Computed values

At the MACE-MPA-0 (machine-learned potential) level, D022 VNi3 (I4/mmm) shows a V/N of 11.3 Å^3/atom. Measurements on it find a volume of 11.14 Å³/atom (diffraction).
At the AM05 level, Pb3Si3N8 (R3) shows a calculated minimum direct energy gap of 0.393 eV.
According to PET-OMat-S (machine-learned potential), ZrPtSi2 (Pmma) has a Debye temperature Θ_D from the average sound velocity of 336.2 K.
At the DFT-r2SCAN level, spinel Ge3N4 (+1.5% equibiaxial strain in (001)) shows an energy relative to the unstrained structure of 5.742 meV per atom and an average in-plane stress (σ_xx + σ_yy)/2 (tensile > 0) of 6.044 GPa.